Calculated properties

1. LaBiTe$_2$F$_2$ (space group P3m1), (1+1) SL: PET-MAD-S 1.6 (machine-learned potential) formation energy from the elements -2.0 eV per atom
2. In$_3$GaTeSeS$_2$ (space group P3m1), (2+2) SL: PBE+D3(BJ) formation energy from the elements -0.5 eV per atom
3. WMoCSi (space group P3m1): r²SCAN formation energy from the elements 0.0 eV per atom
4. HfTiGe$_2$Si$_2$ (space group P2), (2+2) SL: WC (remark: doubtful: it includes the strain energy of another functional's geometry) formation energy from the elements -0.5 eV per atom
5. PtPdSe$_4$ (space group P2/m): PBE (remark: doubtful: it includes the strain energy of another functional's geometry) formation energy from the elements -0.3 eV per atom
6. HfZrN$_2$ (space group C2/m): r2SCAN+rVV10 (remark: doubtful: it includes the strain energy of another functional's geometry) formation energy from the elements -2.1 eV per atom
7. Sn$_2$SSe (space group R$\bar{3}$m): SevenNet-0 (machine-learned potential) formation energy from the elements -0.4 eV per atom
8. Ta$_2$Zr$_2$Si$_3$Ge (space group Pm): MACE-MPA-0 (machine-learned potential) (remark: doubtful: it relaxed to a cell whose proportions differ from the given one's by over 8%) formation energy from the elements -0.4 eV per atom
9. HgZnSeS (space group P3m1), (3+3) SL: PBEsol+D3 formation energy from the elements -0.4 eV per atom
10. InSe, 2D sheet: PBE+D3(BJ) formation energy from the elements -0.4 eV per atom
11. TiVSiGe (space group Pmmm), (2+2) SL: r²SCAN formation energy from the elements -0.4 eV per atom
12. CuNiInSb (space group Pm), (1+1) SL: SevenNet-0 (machine-learned potential) formation energy from the elements -0.1 eV per atom
13. PdRuFe4 (space group Cmmm), 1 + 1 superlattice: PBEsol (remark: doubtful: it includes the strain energy of another functional's geometry) formation energy from the elements 0.2 eV per atom
14. MnFeCo$_2$Ni$_2$ (space group P4mm), (1+1) SL: PBEsol (remark: doubtful) formation energy from the elements 0.0 eV per atom
15. MoWN2 (space group P3m1), 4 + 4 superlattice: SevenNet-0 (machine-learned potential) formation energy from the elements -0.3 eV per atom
16. WVN$_2$ (space group Pmma): PBEsol (remark: doubtful: it includes the strain energy of another functional's geometry) formation energy from the elements -0.9 eV per atom
17. Cu$_2$NiSn (space group Cmcm): r²SCAN (remark: doubtful: it includes the strain energy of another functional's geometry) formation energy from the elements 0.0 eV per atom; vs measured: Cu2NiSn (alloy, Fm-3m): formation enthalpy -56.39 kJ/mol, or -0.1461 eV/atom (298 K, tin solution drop calorimetry)
18. VTe$_2$, 2D sheet: LDA (remark: doubtful: it includes the strain energy of another functional's geometry) formation energy from the elements -0.2 eV per atom
19. Li$_2$Mg$_2$BiAs (space group P2$_1$/m), (4+4) SL: r2SCAN+rVV10 (remark: doubtful: it includes the strain energy of another functional's geometry) formation energy from the elements -0.6 eV per atom
20. MnFeC$_2$O$_6$ (space group R$\bar{3}$), (1+1) SL: PBEsol (remark: not the ground state) formation energy from the elements -1.3 eV per atom
21. NiPtAg$_2$Cu$_4$ (space group P4/mmm), (1+1) SL: LDA (remark: doubtful: it includes the strain energy of another functional's geometry) formation energy from the elements 0.1 eV per atom
22. ScVGaAs (space group Pmn21): LDA (remark: doubtful: it includes the strain energy of another functional's geometry) formation energy from the elements -0.6 eV per atom
23. TaWSiGe (space group Pmm2), (1+1) SL: MACE-MPA-0 (machine-learned potential) (remark: doubtful: it relaxed to a cell whose proportions differ from the given one's by over 8%) formation energy from the elements 0.0 eV per atom
24. ZrWSn$_2$S$_8$ (space group C2/m): MS2 (remark: doubtful: it includes the strain energy of another functional's geometry) formation energy from the elements -0.7 eV per atom
25. Bi$_2$ScFeO$_6$ (space group R3), (2+2) SL: LDA formation energy from the elements -2.0 eV per atom
26. AlGaPSb (space group Pm), (2+2) SL: LDA formation energy from the elements -0.3 eV per atom
27. W$_2$Ta$_2$S$_3$Te$_3$Se$_2$ (space group P3m1): r²SCAN (remark: doubtful: it includes the strain energy of another functional's geometry) formation energy from the elements -0.6 eV per atom
28. Ta$_3$Nb$_3$C$_2$N$_4$ (space group Pmm2), (2+2) SL: PBEsol formation energy from the elements -1.0 eV per atom
29. YTiC$_4$ (space group Pmmm): PBEsol formation energy from the elements 0.0 eV per atom
30. TiNbRe$_2$ (space group C2/m): MACE-MPA-0 (machine-learned potential) formation energy from the elements -0.2 eV per atom
31. In$_2$GaSb$_3$ (space group P3m1): PBEsol (remark: doubtful: it includes the strain energy of another functional's geometry) formation energy from the elements -0.1 eV per atom
32. Mn$_6$Hg$_2$CN (space group P4/mmm): PBE formation energy from the elements 0.0 eV per atom